With HISS, we obtain for a neutral Cs vacancy (next to 1 P) in ordered CsSrP0.5As0.5 in No. 99 (24 atoms/cell) a computed widest gap near the Fermi level of 1.581 eV, a computed gap between filled and empty levels of 0.109 eV, a net spin moment of the cell of 1 μB and a largest spin moment on one atom of 0.594 μB.
Calculations on a P-for-O substitution (site 1 of 5) in beta-MgMoO4 in No. 12 (1 out of 32) with r²SCAN yield a computed widest gap near the Fermi level of 1.464 eV and a computed gap between filled and empty levels of 0.823 eV. When MgMoO4 (C2/m) is measured, the optical gap is 4.97 eV (the energy at which the edge's Urbach tails converge, from 100 to 500 K, by optical absorption, on a single crystal).